When GeSiCSn (P3m1) (under 16 GPa) is calculated with DFT (PBEsol), the volume change is -12.87 %.
We ran DFT (PBEsol) on ordered CdSe0.5Te0.5 (R3m) (lattice fixed to that of Hg2SeTe) (remark: doubtful: the gap is so narrow that the bands may be crossed or inverted) and found that its computed band-gap energy is 0.1 eV.
When Y2TaPO8 (Cm) is calculated with HSE06+D3(BJ), the computed E_g^dir is 4.920 eV.
When Cd4Hg2SeS5 (P3m1) is calculated with MACE-MPA-0+D3(BJ) (machine-learned potential), the G_Hill is 11.98 GPa, the Young's modulus (Voigt–Reuss–Hill average) is 33.45 GPa, the C11 is 76.71 GPa, the C12 is 45.19 GPa, the C13 is 39.19 GPa and the C33 is 81.88 GPa.
When Sr4Al2PN (Amm2) is calculated with DFT (r2SCAN), the volume per atom is 29 Å3/atom.
When Hf2Ti3CN4 (C2/m) is calculated with PET-OMat-S (machine-learned potential), the bulk elastic modulus is 250 GPa.
We ran r2SCAN+rVV10 on ordered CdS0.5Se0.5 (P4/nmm) and found that its density is 6.535 g cm⁻³, its mean nearest-neighbour distance is 2.704 Å, its unit cell dimension a is 3.927 Å, its c is 11.07 Å and its Cd-site bond length averaged over the 3 nearest neighbours is 2.748 Å.
When PbTiO3 (R3m) (-1% uniaxial strain along [0001]) is calculated with DFT (PBE), the volume per atom is 13 Å3/atom. As measured, unstrained PbTiO3 (P4mm) has a volume of 12.67 Å³/atom (158 K, diffraction).
We ran DFT (PBE) on CsPbClI2 (Pmmm) and found that its lowest optical-branch frequency at the BZ center (negative for an imaginary mode) is -33.92 cm^-1.
When Li8SeS3 (Pm-3m) is calculated with DFT (PBE), the formation energy from the elements is -1.3 eV atom⁻¹.
When Al3InN2As2 (P3m1) (P3m1 site ordering, fraction of unlike pairs = 33%) is calculated with DFT (PBE), the computed band-gap energy is 0.0 eV.
When cadmium tin oxide (CdSn2O3) (C2/m) is calculated with DFT (PBEsol), the m_e* is 0.43 mₑ.
When lead tungsten selenide (PbWSe4) (P2/m) is calculated with PET-OMat-S (machine-learned potential) (remark: doubtful: it includes the strain energy of another functional's geometry), the formation energy from the elements is -0.2 eV atom⁻¹.
When ruthenium cobalt nickel silicide (RuCoNiSi6) (Imm2) is calculated with DFT (PBEsol) (remark: doubtful: it includes the strain energy of another functional's geometry), the formation energy from the elements is -0.4 eV atom⁻¹.
We ran HSE03 on ordered Sc0.25Al0.75N (Cm) and found that its computed band-gap energy is 4.8 eV.
We ran DFT-LDA on TiVFe2 intermetallic (P4/mmm) (+2% (001) biaxial strain) and found that its density of states within about 0.2 eV of the Fermi energy is 1.069 states/eV per atom, its mean Fermi speed is 2.218 10⁵ m/s, its spin polarisation near the Fermi level is 41.28 % and its maximum site-projected spin moment is 0.345 μB.
We ran MACE-MPA-0 (machine-learned potential) on copper gallium titanium selenide (CuGaTi2Se6) (P4/mmm) and found that its volume per atom is 24 Å3/atom.
We ran MACE-MPA-0 (machine-learned potential) on FeCoNi intermetallic (Imm2) (+3% (001) biaxial strain) and found that its energy relative to the unstrained structure is 19.35 meV atom⁻¹ and its average in-plane stress (tensile positive) is 8.877 GPa.
When zinc-blende AlAs is calculated with DFT (PBE), the ε(0) is 12. In experiments on it, the static permittivity is 10.1 (zincblende, 298 K).
We ran HSE06@PBE on cubic spinel ZnIn2O4 (uniaxial [001] strain of +1.2%) and found that its computed E_g^dir is 2.610 eV.
When Ge5Si (Imm2) (+1.5% biaxial strain in the (001) plane) is calculated with Tersoff (force field) (remark: without LO-TO splitting), the highest-frequency Γ mode without LO–TO splitting is 420 cm^-1.
We ran DFT (PBE) on ordered HgS0.5Se0.5 (Cm) and found that its formation energy from the elements is -0.2 eV atom⁻¹.
When indium gallium nitride (In2Ga5N7) (I-4m2) (+0.8% (001) biaxial strain) is calculated with DFT (PBEsol), the volume per atom is 13 Å3/atom.
When NbW3 intermetallic (Cmmm) is calculated with SevenNet-0 (machine-learned potential), the lowest optical-branch frequency at the BZ center (negative for an imaginary mode) is 53.38 cm^-1.
We ran DFT (r2SCAN) on yttrium scandium nitride (YSc2N3) (I4/mmm) and found that its unit cell dimension a is 3.301 Å, its c is 13.91 Å, its density is 4.839 g cm⁻³, its mean nearest-neighbour distance is 2.230 Å, its min. Y–1NN distance is 2.334 Å and its longest Y–X distance (X = first-shell neighbor) is 2.397 Å.
We ran DFT (PBE) on P2TaOsO8 (I-4) (remark: doubtful: the cell isn't fully relaxed) and found that its density of states within about 0.4 eV of the Fermi energy is 0.829 states/eV per atom.
We ran WC on BeCdNCl (P3m1) (remark: doubtful) and found that its hole effective mass m_h* harmonically averaged over directions is 0.443 mₑ.
When Na6AsPS4Se4 (P1) (+1% biaxial strain in the (001) plane, other dimensions held) is calculated with HSE06@PBE, the computed band-gap energy is 2.0 eV.
We ran PBE+D3(BJ) on ordered Hf0.5Zr0.5Cl4 (P-1) (-1.2% (100) biaxial strain) and found that its computed E_g^dir is 3.579 eV.
When indium gallium aluminum selenide (In3Ga4AlSe8) (P3m1) (uniaxial [1-100] strain of -1%) is calculated with PBE+D3(BJ), the unit cell dimension a is 3.832 Å, the c is 32.58 Å, the density is 5.106 g cm⁻³, the mean nearest-neighbour distance is 2.532 Å, the min. Al–1NN distance is 2.475 Å and the longest Al–X distance (X = first-shell neighbor) is 2.486 Å.
When calcium iron oxide (CaFeO2) (P4/mmm) (lattice fixed to that of CaCuO2) is calculated with DFT (PBEsol), the density of states within about 0.2 eV of the Fermi energy is 0.458 states/eV per atom, the mean Fermi speed is 3.660 10⁵ m/s, the spin polarisation near the Fermi level is -59.19 %, the G_Hill is 79.92 GPa, the Young's modulus (Voigt–Reuss–Hill average) is 195.7 GPa and the C11 is 285.6 GPa.
When scandium lutetium aluminum oxide (ScLuAl2O6) (R3) is calculated with MACE-MPA-0 (machine-learned potential) (remark: without LO-TO splitting), the highest-frequency Γ mode without LO–TO splitting is 673 cm^-1.